Calculated properties

Q: What does GGA-PBE give for KI (space group Fm-3m)?
A: The K0 is 11 GPa.
Experiment gives it a bulk modulus of 11.9 GPa (single crystal, 298 K, from single-crystal elastic constants).

Task: estimate the GGA-PBEsol result for sphalerite (zinc sulphide) (under 10 GPa pressure).
Answer: K0 121 GPa
Measurements on ZnS (β, F-43m) at ambient pressure find a bulk modulus of 76.6 GPa.

Q: What does PET-OMAD-S (machine-learned potential) give for AgMo3 (space group Pm-3m)?
A: The K0 is 231 GPa.

Task: estimate the GGA-PBEsol result for MgK2I4 (space group I4/mmm, no. 139).
Answer: K0 15 GPa

Task: estimate the PET-OMat-S (machine-learned potential) result for TaTiC (space group R3m).
Answer: K0 173 GPa

Task: estimate the GGA-PBEsol result for rock salt magnesium sulfide (under 15 GPa pressure).
Answer: K0 136 GPa
In the lab, MgS (Fm-3m) shows a bulk modulus of 78.9 GPa (powder, high-pressure equation of state).

Q: What does PET-OMAD-S (machine-learned potential) give for B1 barium sulfide?
A: The K0 is 45 GPa.
In the lab, it shows a bulk modulus of 55.6 GPa.

Task: estimate the GGA-PBEsol result for GaBAsSb (space group R3m, no. 160).
Answer: K0 83 GPa

Task: estimate the GGA-PBE result for boron nitride (space group F-43m, no. 216).
Answer: K0 372 GPa
When it is measured, the bulk modulus is 400 GPa (zinc blende, 300 K, adiabatic, derived from elastic constants).

Task: estimate the LDA result for Al3Rh (space group Pm-3m, no. 221).
Answer: K0 154 GPa

Task: estimate the GGA-PBEsol result for CuAl (space group P4/mmm, no. 123).
Answer: K0 123 GPa

Task: estimate the GGA-PBEsol result for Ta (space group Im-3m).
Answer: K0 209 GPa
In experiments on it, the bulk modulus is 191 GPa (bcc).

Q: What does EAM (force field) give for NiW3 (space group Pm-3m, no. 221)?
A: The K0 is 155 GPa.

Q: What does GGA-PBEsol give for NaCl-type titanium monoboride?
A: The K0 is 184 GPa.

Q: What does GGA-PBEsol give for rock-salt NaBr (space group Fm-3m)?
A: The K0 is 22 GPa.
In the lab, it shows a bulk modulus of 19.6 GPa (298 K, compressibility).

Q: What does PET-OMAD-S (machine-learned potential) give for TiAl3-type Pd3In?
A: The K0 is 161 GPa.

Task: estimate the PET-OMAD-S (machine-learned potential) result for AgK3Cl4 (space group Pm-3m, no. 221).
Answer: K0 27 GPa

Q: What does GGA-PBEsol give for Al3NiCoPt (space group P4mm, no. 99)?
A: The K0 is 190 GPa.

Task: estimate the GGA-PBEsol result for ordered CdS0.5Se0.5 (space group P3m1, no. 156).
Answer: K0 56 GPa

Q: What does GGA-PBEsol give for K2HgO2 (space group I4/mmm)?
A: The K0 is 32 GPa.

Task: estimate the GGA-PBEsol result for ordered Hf0.5Ti0.5C (space group P4/mmm, no. 123).
Answer: K0 252 GPa

Q: What does PET-OMAD-S (machine-learned potential) give for YTl (space group Pm-3m) (on the lattice of MgTl)?
A: The K0 is 92 GPa.

Q: What does LDA give for B1 lead telluride?
A: The K0 is 49 GPa.
As measured, it has a bulk modulus of 40.9 GPa (cubic, 302 K).

Task: estimate the MACE-MPA-0 (machine-learned potential) result for HfSiC2 (space group P3m1) (remark: doubtful: it relaxed to a cell whose proportions differ from the given one's by over 8%).
Answer: K0 162 GPa

Task: estimate the GGA-PBEsol result for wurtzite BeO (space group P63mc) (-1% biaxial strain in the (0001) plane).
Answer: K0 233 GPa
In experiments on unstrained BeO (wurtzite, P63mc), the bulk modulus is 220.1 GPa.

Task: estimate the PET-OMAD-S (machine-learned potential) result for hexagonal lanthanum oxysulfide.
Answer: K0 94 GPa

Task: estimate the MACE-MPA-0 (machine-learned potential) result for calcium carbide (space group I4/mmm, no. 139).
Answer: K0 65 GPa
Experiment gives CaC2 (I4/mmm) a bulk modulus of 62 GPa (CaC2-I, tetragonal, powder, in situ high-pressure XRD).

Q: What does GGA-PBEsol give for tetragonal PTO (space group P4mm, no. 99) (under 10 GPa pressure)?
A: The K0 is 195 GPa.
As measured, PbTiO3 (tetragonal perovskite, P4mm) at ambient pressure has a bulk modulus of 82.4 GPa (powder, 298 K, Birch-Murnaghan fit, K0' fixed at 4, diamond-anvil X-ray diffraction).

Task: estimate the GGA-PBE result for PbBa3Se4 (space group Pm-3m, no. 221).
Answer: K0 38 GPa

Task: estimate the GGA-PBEsol result for Sc3ZrN4 (space group Pm-3m, no. 221).
Answer: K0 232 GPa

Task: estimate the GGA-PBEsol result for ordered Si0.5Ge0.5 (space group P-3m1, no. 164).
Answer: K0 81 GPa

Q: What does PET-OMat-S (machine-learned potential) give for ordered Sc0.5Ga0.5YN2 (space group R-3m, no. 166)?
A: The K0 is 168 GPa.